Calculations on trigonal YGa4ScN6 in P3m1 with WC yield an atomic volume of 13 Å³ per atom.

Calculations on Ta2MoGa in P4/mmm with r2SCAN+SOC yield an atomic volume of 17 Å³ per atom.

With r2SCAN, we obtain for orthorhombic Al4NAs3 in Amm2 an atomic volume of 19 Å³ per atom.

With SCAN, we obtain for tetragonal RbCl2F in P4/mmm (+1% uniaxial deformation along [100]) an atomic volume of 27 Å³ per atom.

Calculations on monoclinic MgWSe4 in P2/c with PBEsol yield an atomic volume of 23 Å³ per atom.

Calculations on rhombohedral tellurium(VI) oxide in R-3c ((11-20) biaxial strain, ε = -4.5%) with MS-B86bl yield an atomic volume of 11 Å³ per atom. In experiments on unstrained TeO3 (R-3c), the volume is 11.35 Å³/atom (diffraction).

Calculations on hexagonal ordered Ge0.5Si0.5C in P-6m2 (+0.5% uniaxial deformation along [11-20]) with GFN1-xTB (tight binding) yield an atomic volume of 18 Å³ per atom.

Calculations on monoclinic ZrV2S2Se4 in C2 with rVV10 yield an atomic volume of 22 Å³ per atom.